DFT results

Calculations on cobalt distannide (I4/mcm, tetragonal) (under uniaxial strain of +3% in the [110] direction) with CHGNet 0.3.0 (machine-learned potential) yield a volume per atom of 19 Å³ per atom. When unstrained CoSn2 (I4/mcm) is measured, the volume is 18.42 Å³/atom (diffraction).
Calculations on AgBr$_{6}$Cs$_{2}$La (Fm$\bar{3}$m, cubic) with MACE-MPA-0 (machine-learned potential) yield a volume per atom of 39 Å³ per atom.
Calculations on Cd2ZnTe3 (Cmc21) with DFT-r2SCAN yield a volume per atom of 33 Å³ per atom.
Calculations on B2 ZrCo (Pm-3m) with optB86b-vdW (remark: not the ground state) yield a volume per atom of 16 Å³ per atom. As measured, it has a volume of 16.29 Å³/atom (diffraction).
With DFT-PBEsol, we obtain for 2H-germanium (+2.4% equibiaxial strain in (0001)) a volume per atom of 24 Å³ per atom. When unstrained Ge (Fd-3m) is measured, the volume is 22.63 Å³/atom (diffraction).
Calculations on BaSr$_{4}$Zn (P4/mmm, tetragonal) with WC yield a volume per atom of 41 Å³ per atom.
Calculations on CaF2-type nickel disilicide with DFT-HSE06 yield a volume per atom of 13 Å³ per atom. In the lab, it shows a volume of 13.17 Å³/atom (diffraction).
Calculations on AlNO$_{2}$Zn$_{2}$ (Cmc2$_{1}$, orthorhombic) with SevenNet-l3i5 (machine-learned potential) yield a volume per atom of 12 Å³ per atom.